Calculated properties

Q: What does PET-MAD-S 1.6 (machine-learned potential) give for ordered Si0.5Ge0.5 (#194)?
A: The shear modulus (Hill average) is 32.68 GPa, the Young's modulus (Hill average) is 86.79 GPa and the energy relative to the P3m1 structure is 478.4 meV/atom.

In the lab, unstrained Fe0.25Ni0.75 (Pm-3m) shows a saturation moment per atom of 1.22 μB (single crystal, 300 K, atomically ordered, volume magnetization).
Task: estimate the GGA-PBEsol result for FeNi3 (#166) (uniaxial strain ∥ [0001]: -3.6%, transverse dimensions constant).
Answer: net moment 1.1 μB per atom

Q: What does PBE+U give for Ba2SrCr3O9 (P1)?
A: The lattice constant a is 5.686 Å, the lattice constant b is 5.697 Å and the lattice constant c is 7.740 Å.

When NZr (Fm-3m) is measured, the volume is 11.99 Å³/atom (diffraction).
Q: What does PET-OMAD-S (machine-learned potential) give for cubic NZr?
A: The volume is 12 Å³ per atom.

Q: What does MACE-MPA-0 (machine-learned potential) give for AgBiLi6O6 (#166) (remark: doubtful: the cell is unstable against strain in DFT)?
A: The elastic constant C11 is 116.1 GPa, the elastic constant C12 is 85.93 GPa, the elastic constant C13 is 58.63 GPa, the elastic constant C33 is 148.8 GPa and the elastic constant C44 is 11.46 GPa.

Task: estimate the HSE06@PBE result for Mg2O3Zn (#71).
Answer: calculated band gap 4.5 eV

Q: What does SevenNet-0 (machine-learned potential) give for MgNi4PbSi2 (#187) (remark: doubtful: it relaxed to a cell whose proportions differ from the given one's by over 8%)?
A: The volume is 15 Å³ per atom.

Task: estimate the LDA (VWN) result for CoGeW (#189) (magnetic moments reversed on every other (0001) plane).
Answer: density of states within about 0.4 eV of the Fermi level 1.142 states/eV per atom and largest spin moment on one atom 0.000 μB

Q: What does PET-OMat-S (machine-learned potential) give for WSiC2 (P3m1) (+1.5% shear strain between [1-100] and [0001])?
A: The energy relative to the unstrained cell is 0.465 meV/atom and the shear stress is 0.733 GPa.

Task: estimate the GGA-PBEsol result for CoO2Zn (#8).
Answer: net moment 0.0 μB per atom

Task: estimate the GGA-PBE result for Y2Sc2InN5 (R3m).
Answer: hole mass (harmonic mean over directions) 0.428 m_e

Task: estimate the PBE+D3(BJ) result for BInNSb (#156).
Answer: elastic constant C44 28.13 GPa, Poisson's ratio (Hill average) 0.287, longitudinal speed of sound in a polycrystal 4.947 km/s, transverse speed of sound in a polycrystal 2.701 km/s and elastic Debye temperature 345.5 K